DFT results

La2Pd4Si4ON (space group P4/mmm) by MACE-MPA-0 (machine-learned potential) => single-crystal elastic constant C44 47.23 GPa, ν_H 0.377, v_L (polycrystal) 5.014 km s⁻¹, aggregate shear-wave velocity V_S 2.228 km s⁻¹, elastic-constant Debye temperature T_D 295.2 K
KAuC₂N₂ (space group R3̄m, no. 166) by PET-OMAD-S (machine-learned potential) => single-crystal elastic constant C44 7.37 GPa, ν_H 0.255
NdCu₂BiO₂Se₂ (space group P4mm, no. 99) by MACE-MPA-0 (machine-learned potential) => G_VRH 29.03 GPa, Young's modulus (Voigt–Reuss–Hill average) 77.45 GPa, single-crystal elastic constant C11 143.8 GPa, single-crystal elastic constant C12 52.35 GPa, single-crystal elastic constant C13 55.37 GPa, single-crystal elastic constant C33 96.77 GPa
CoIr₃ (space group Pm3̄m, no. 221) by WC => near-Fermi-level density of states (DOS, window half-width ≈ 0.2 eV) 1.422 states/eV per atom, average electron speed at the Fermi level 4.027 10⁵ m/s
Hf4B2GeZn (space group P-6m2), on the lattice of Hf4C2GeZn by optB88-vdW => near-Fermi-level density of states (DOS, window half-width ≈ 0.2 eV) 0.561 states/eV per atom
Pt2RhCo4Ni (space group P4/mmm) by rVV10 (remark: without LO-TO splitting) => top zone-centre optical mode 245 1/cm
Mg₄SSe₃ (space group Pmm2, no. 25) by BLYP+D3(BJ) => G_VRH 17.24 GPa, Young's modulus (Voigt–Reuss–Hill average) 46.56 GPa, ν_H 0.350, v_L (polycrystal) 4.940 km s⁻¹, aggregate shear-wave velocity V_S 2.370 km s⁻¹
V₄CuNi₃ (space group Fmm2, no. 42) by PET-OMAD-S (machine-learned potential) => volume per atom 12 A^3/atom
As2S2Se (space group Pnnm) by HSE06 => orientationally averaged effective hole mass (harmonic average) 0.216 m_e
LaCu₄Sn₂ (space group I4/mcm, no. 140) by vdW-DF3-opt1 => volume per atom 18 A^3/atom
AlTa₂W₈ (space group C2/m, no. 12) by rev-vdW-DF2 (remark: doubtful: it includes the strain energy of another functional's geometry) => formation enthalpy 0.0 eV per atom
Li2InNiF8 (space group Cmmm), at 9 GPa by PET-OMat-S (machine-learned potential) => volume per atom 10 A^3/atom
Mg14Si5O24 (space group Pbam), -1% biaxial strain in the (001) plane by rigid-ion Morse (force field) => ΔE vs. the undeformed cell 1.914 meV per atom, average of the two in-plane principal stresses (tension taken as positive) -3.104 GPa
SnSSe (space group Pmc2₁, no. 26) by B1WC => theoretical energy gap 1.5 eV; vs observed: SnSSe (alloy, P-3m1): band gap = 1.59 eV (nanostructure, diffuse reflectance)
Mn₃FeNi₄ (space group P4/mmm, no. 123) by PBEsol+SOC => near-Fermi-level density of states (DOS, window half-width ≈ 0.2 eV) 0.797 states/eV per atom, maximum local spin moment 3.392 μB, maximum on-site orbital magnetic moment (absolute value) 0.061 μB
CS₂ (space group Pnma, no. 62), at 1.5 gigapascals by PBEsol+D3(BJ) => volume per atom 21 A^3/atom
YSn₂ (space group Cmcm, no. 63), +2.4% (001) biaxial strain by LAK => near-Fermi-level density of states (DOS, window half-width ≈ 0.2 eV) 0.437 states/eV per atom
Ag3VTe4 (space group P-43m) by PET-OMAD-S (machine-learned potential) => formation enthalpy -0.1 eV per atom
TaMo2S4 (space group C2/m) by PET-OMat-S (machine-learned potential) => volume per atom 17 A^3/atom
CrWB₈ (space group Pmn2₁, no. 31) by PBEsol => near-Fermi-level density of states (DOS, window half-width ≈ 0.4 eV) 0.120 states/eV per atom
BaVNiP₂ (space group I4̄m2, no. 119) by PBEsol => lowest optical-branch frequency at the BZ center (negative for an imaginary mode) 90.63 1/cm
InGaS₃ (space group Cmc2₁, no. 36), +2.4% (010) biaxial strain by DD-RSH-CAM => theoretical minimum direct band gap 2.847 eV; vs observed: unstrained InGaS3 (P61): band gap = 2.73 eV (imaging spectroscopic ellipsometry)
CdHgSTe (space group P3m1, no. 156) by PET-MAD-S 1.6 (machine-learned potential) => compression modulus 46 GPa
CrTiH₅ (space group Immm, no. 71) by PBEsol => theoretical energy gap 0.0 eV
H₂InCl₅ (space group P1, no. 1), using the H₂GaCl₅ cell parameters by r2SCAN+D3(BJ) => theoretical minimum direct band gap 3.961 eV
ScAg2SbS4 (space group P2/m) by PBEsol => formation enthalpy -0.7 eV per atom
Ba₂CN₂H₂ (space group P3̄m1, no. 164) by AM05 => volume per atom 20 A^3/atom
KPH (space group P1, no. 1), uniaxial strain ε = -1.5% along [100] by r2SCAN (remark: doubtful: this method may have relaxed the cell to another structure than the given one) => conduction-band effective mass 0.52 m_e
FeSe (space group P63/mmc) by LDA (remark: not the ground state) => net spin moment 1.1 μB per atom
In₆WO₁₂ (space group R3̄, no. 148), +1.6% (101̄0) biaxial strain by r2SCAN => volume per atom 13 A^3/atom; vs observed: unstrained In6WO12 (R-3): volume = 12.19 Å³/atom (diffraction)
W₂CoIr (space group Pmma, no. 51), -2.25% (010) biaxial strain, out-of-plane dimension fixed by r2SCAN => theoretical energy gap 0.0 eV
MnB₂GeO₆ (space group R3̄, no. 148), ferromagnetic configuration by r2SCAN+rVV10 (remark: doubtful) => orientationally averaged effective hole mass (harmonic average) 3.373 m_e